With GGA-PBE, we obtain for SnSi3O8 (P2/m) (-1.6% (001) biaxial strain) a theoretical minimum direct band gap of 3.029 eV.

With HSE06@PBE, we obtain for Pb2Hg2S3Se (P3m1) (at 3 GPa) (remark: doubtful: the step to a band edge, which was taken from another method's bands, may not hold here) a theoretical minimum direct band gap of 1.130 eV.

Calculations on anatase TiO2 (uniaxial strain ∥ [110]: -0.5%) with GGA-PBE yield a theoretical minimum direct band gap of 2.402 eV. As measured, unstrained TiO2 (anatase, I41/amd) has a smallest direct gap of 3.5 eV.

Calculations on Cd3HgZn2S6 (Cm) (uniaxial strain ∥ [100]: +2.4%) with r²SCAN yield a theoretical minimum direct band gap of 1.289 eV.

With GGA-PBEsol, we obtain for GaAlAs2 (P-4m2) a theoretical minimum direct band gap of 1.063 eV.

With PBE+D3, we obtain for CdHgZn2S4 (P3m1) (-1% (0001) biaxial strain) a theoretical minimum direct band gap of 0.683 eV.

Calculations on Sr3ZrSn2O9 (Cmmm) (+2% (010) biaxial strain) with GGA-PBEsol yield a theoretical minimum direct band gap of 2.716 eV.

With HSE06@PBE, we obtain for Nb2O5 (I4/mmm) a theoretical minimum direct band gap of 2.915 eV. Experimentally, Nb2O5 (orthorhombic, Pbam) has a band gap of 3.5 eV.

Calculations on WMoSe4 (P-6m2) (-1.2% (0001) biaxial strain) with HSE yield a theoretical minimum direct band gap of 2.029 eV. Experiment gives unstrained WMoSe4 (alloy, P63/mmc) a smallest direct gap of 1.6 eV (80 K, reflectance).

With HSE06@PBE, we obtain for ZrSi7C8 (P3m1) a theoretical minimum direct band gap of 1.896 eV.

Calculations on zinc-blende CuI with HSE yield a theoretical minimum direct band gap of 2.593 eV. In experiments on it, the band gap is 3.1 eV (γ, direct).

Calculations on CdSnSiGeO7 (P1) (uniaxial strain ∥ [010]: +2.4%) with HSE06@PBE yield a theoretical minimum direct band gap of 4.292 eV.

With HSE06@PBE, we obtain for CaZnNI (R3m) a theoretical minimum direct band gap of 0.920 eV.

Calculations on KAgBr2 (P-3m1) (-1.5% (0001) biaxial strain) with LDA yield a theoretical minimum direct band gap of 2.153 eV.

Calculations on an isolated sheet of CdMgCl4 (biaxial strain ε_∥ = +0.8%) with HSE yield a theoretical minimum direct band gap of 5.622 eV.

Calculations on brannerite-type CdV2O6 (+2% (010) biaxial strain) with r²SCAN+rVV10 yield a theoretical minimum direct band gap of 2.627 eV.